Calculated properties

Mg4ZnSe5 (I4/m) by HSE06@PBE -> calculated smallest direct gap 2.113 eV
NSc (P6₃/mmc, No. 194), biaxially strained by +0.75% in the (0001) plane by GLLB-SC -> calculated smallest direct gap 2.481 eV; vs experiment: unstrained NSc (rock-salt, Fm-3m): smallest direct gap = 2.1 eV
CdSe₂Zn (P4̄m2, No. 115), fixed CdZnS₂ cell by HSE -> calculated smallest direct gap 2.182 eV; vs experiment: unstrained CdSe2Zn (alloy, F-43m): band gap = 2.1 eV (experimental value quoted from Adachi's 2009 compilation)
AlGaLi₂O₄ (C2/m, No. 12), biaxially strained by +2% in the (001) plane by GLLB-SC -> calculated smallest direct gap 7.310 eV
hexagonal CdS, applied [0001]–[11̄00] shear of +6.75% by GGA-PBEsol -> calculated smallest direct gap 0.991 eV; vs experiment: unstrained CdS (P63mc): band gap = 2.4 eV (bulk)
AlN, uniaxial [0001] strain of +2%, laterally clamped by GW (G0W0@PBEsol) -> calculated smallest direct gap 5.639 eV; vs experiment: unstrained AlN (P63mc): band gap = 6.3 eV (direct)
SeSn, free-standing 2D crystal by r²SCAN -> calculated smallest direct gap 2.781 eV
Mg₆Se₇Zn (R3̄m, No. 166) by PW91 -> calculated smallest direct gap 1.566 eV
Ba₂O₆SnZr (P4/mmm, No. 123) by MS2 -> calculated smallest direct gap 3.016 eV; vs experiment: BaZr0.5Sn0.5O3 (alloy, Pm-3m): band gap = 4.2 eV (UV-vis diffuse reflectance at room temperature)
Ge₂HfO₈Ti (Pmm2, No. 25) by optB88-vdW -> calculated smallest direct gap 2.116 eV
AsLi₃ (P6₃/mmc, No. 194), fixed Li₃Sb cell by HSE06@PBE -> calculated smallest direct gap 1.630 eV
Pb2SnI6 (P3m1), +4.5% biaxial strain in the (0001) plane by rev-vdW-DF2 -> calculated smallest direct gap 1.881 eV
Li7AgO4 (P-43m) by HSE06@PBE -> calculated smallest direct gap 4.027 eV
GaIn₃S₄ (Pm, No. 6) by HSE06@PBE -> calculated smallest direct gap 1.666 eV
Al₂As₂In₂PSb (Pm, No. 6), biaxially strained by +2% in the (100) plane by HSE -> calculated smallest direct gap 0.995 eV
half-Heusler CoSbTi (F4̄3m, No. 216), -2.4% [110] uniaxial strain by GW (G0W0@PBE) -> calculated smallest direct gap 2.047 eV
AlInN₃Sc (P3m1, No. 156), biaxially strained by -0.5% in the (0001) plane by GW (G0W0@PBE) -> calculated smallest direct gap 3.434 eV
BN (F4̄3m, No. 216), +1.2% [110] uniaxial strain by GW (G0W0@PBE) -> calculated smallest direct gap 10.69 eV; vs experiment: BN (hexagonal layered, P63/mmc): smallest direct gap = 6.36 eV (film, 300 K, photocurrent excitation spectroscopy)
HfO₄Ti (Cmmm, No. 65), biaxially strained by +0.8% in the (001) plane by HSE -> calculated smallest direct gap 3.850 eV
As₂Ga₃Sb (I4̄m2, No. 119) by GGA-PBE (remark: doubtful: the gap is so narrow that the bands may be crossed or inverted) -> calculated smallest direct gap 0.042 eV
MgPb₂S₂Se (Immm, No. 71) by GGA-PBE -> calculated smallest direct gap 1.374 eV
CsCu₂I₃ (Cmcm, No. 63) by r2SCAN+SOC -> calculated smallest direct gap 2.293 eV
SSeTe₂Zn₄ (P3m1, No. 156) by HSE -> calculated smallest direct gap 1.469 eV
Cs₂F₆Th (P6̄2m, No. 189) by HSE -> calculated smallest direct gap 8.692 eV
WMoSe3Te, sheet, -0.75% uniaxial strain in its plane, at right angles to a shortest lattice vector by HSE06@PBE -> calculated smallest direct gap 1.828 eV
RuGa2 (Fddd) by HSEsol -> calculated smallest direct gap 1.490 eV
In2GeSiO7 (Cm), +1.6% biaxial strain in the (100) plane by GGA-PBEsol -> calculated smallest direct gap 2.389 eV
BrGaS (Pmmn, No. 59), -1.2% [010] uniaxial strain by DFT-LDA -> calculated smallest direct gap 1.248 eV
GeN₂OSi (Cc, No. 9) by GGA-PBE -> calculated smallest direct gap 3.659 eV
Ge3SiO8 (P2/m) by GW (G0W0@PBE) -> calculated smallest direct gap 4.327 eV
AuBr₆InRb₂ (Fm3̄m, No. 225), fixed Rb₂AuInI₆ cell by HSE -> calculated smallest direct gap 0.253 eV
InGaAlP3 (P3m1), +4.5% shear strain between [0001] and [11-20] by HSE06@PBE -> calculated smallest direct gap 1.704 eV